With DFT (r2SCAN), we obtain for ThPd<sub>3</sub>Se<sub>4</sub> (space group Pm-3n, #223) a volume per atom of 21.8 Å3/atom.
Calculations on BaTiGe3O9 (space group P-6c2) with DFT (r2SCAN) yield a volume per atom of 14.7 Å3/atom.
With DFT (r2SCAN), we obtain for Th<sub>3</sub>LaCN<sub>3</sub> (space group Pm-3m, #221) a volume per atom of 18.1 Å3/atom.
Calculations on CuCs<sub>2</sub>I<sub>3</sub> (space group Cmcm, #63) with r²SCAN+rVV10 yield a volume per atom of 41.1 Å3/atom.
With rev-vdW-DF2, we obtain for PbGeS<sub>2</sub> (space group P2<sub>1</sub>/m, #11) a volume per atom of 23.7 Å3/atom.
With DFT (r2SCAN), we obtain for Ga<sub>2</sub>BeO<sub>4</sub> (space group I-42d, #122) a volume per atom of 10.0 Å3/atom.
Calculations on AgAlO<sub>2</sub> (silver aluminate) (space group Pna2<sub>1</sub>, #33) with r²SCAN+rVV10 yield a volume per atom of 12.6 Å3/atom. Experimentally, it has a volume of 12.73 Å³/atom (diffraction).
With DFT (r2SCAN), we obtain for Tb2Mo4Al3C3 (space group C2/m) a volume per atom of 15.1 Å3/atom.
With DFT (r2SCAN), we obtain for Na<sub>2</sub>S<sub>2</sub>O<sub>3</sub> (sodium thiosulphate) (space group Cmc2<sub>1</sub>, #36) a volume per atom of 15.5 Å3/atom. In the lab, Na2S2O3 (P21/c) shows a volume of 16.00 Å³/atom (diffraction).
Calculations on Al<sub>6</sub>Th<sub>2</sub>Tb (space group C2/m, #12) with DFT (r2SCAN) yield a volume per atom of 23.0 Å3/atom.
With DFT (r2SCAN), we obtain for YAuPb (space group F-43m) a volume per atom of 26.2 Å3/atom. Measurements on it find a volume of 25.39 Å³/atom (diffraction).
With DFT (r2SCAN), we obtain for Ir<sub>2</sub>ZrSi<sub>2</sub> (space group Pbcm, #57) a volume per atom of 15.1 Å3/atom.
With DFT (r2SCAN), we obtain for Rb<sub>2</sub>B<sub>9</sub>C<sub>2</sub>N<sub>7</sub> (space group Amm2, #38) a volume per atom of 14.4 Å3/atom.
Calculations on ErNa<sub>3</sub>F<sub>6</sub> (space group R3, #146) with DFT (r2SCAN) yield a volume per atom of 14.1 Å3/atom.
Calculations on Hg<sub>3</sub>Li (space group P6<sub>3</sub>/mmc, #194) with DFT (r2SCAN) yield a volume per atom of 21.5 Å3/atom.
Calculations on Zr<sub>4</sub>MgC<sub>2</sub>N<sub>3</sub> (space group P3m1, #156) with DFT (r2SCAN) yield a volume per atom of 12.8 Å3/atom.
With r²SCAN+rVV10, we obtain for KScTe2 (space group R-3m) a volume per atom of 31.9 Å3/atom.
With HSE06+D3, we obtain for Zn<sub>2</sub>P<sub>2</sub>Se<sub>6</sub> (zinc phosphorus triselenide) (space group R-3, #148) a volume per atom of 21.6 Å3/atom.
With DFT (r2SCAN), we obtain for GdCoGa2 (space group Cmmm) a volume per atom of 18.2 Å3/atom.
With r²SCAN+rVV10, we obtain for ULiTe<sub>2</sub> (space group P-3m1, #164) a volume per atom of 28.9 Å3/atom.
Calculations on Ag<sub>4</sub>Pt<sub>15</sub>Ge<sub>5</sub> (space group P-1, #2) with DFT (r2SCAN) yield a volume per atom of 15.7 Å3/atom.
Calculations on Gd<sub>2</sub>CuO<sub>4</sub> (gadolinium cuprate) (space group I4/mmm, #139) with DFT (r2SCAN) yield a volume per atom of 12.8 Å3/atom. Experiment gives it a volume of 12.85 Å³/atom (diffraction).
Calculations on ThCu2Sn2 (space group P4/nmm) with r²SCAN+rVV10 yield a volume per atom of 20.5 Å3/atom.
Calculations on NaK<sub>2</sub>Sb (space group P6<sub>3</sub>/mmc, #194) with DFT (r2SCAN) yield a volume per atom of 37.6 Å3/atom.